DFT results

With PET-OMat-S (machine-learned potential), we obtain for D019 MoCo3 (+1% biaxial strain in the (0001) plane) a cell volume per atom of 11.6 Å^3/atom. When unstrained MoCo3 (P63/mmc) is measured, the volume is 11.69 Å³/atom (diffraction). With DFT-PBEsol, we obtain for Hf2Ge (#140) (+1.6% biaxial strain in the (110) plane) a cell volume per atom of 19.2 Å^3/atom.